{"compound": "MgMn2SSe2", "space_group": "#44", "system": "same cell size and shape as MgZn2SSe2", "method": "SCAN+rVV10", "largest spin moment on one atom [μB]": 4.433}
{"compound": "Ti4TaCrC4", "space_group": "P3m1", "method": "PBEsol", "remark": "doubtful", "largest spin moment on one atom [μB]": 0.156}
{"compound": "FeCuC5N6O", "space_group": "I4mm", "method": "PBEsol+U", "largest spin moment on one atom [μB]": 0.726}
{"compound": "Sr2YRuO6", "space_group": "C2/m", "lab value": "Sr2YRuO6 (P21/c): ordered moment 1.85 μB (powder, for Ru, 4.2 K, neutron diffraction)", "method": "WC", "largest spin moment on one atom [μB]": 1.502}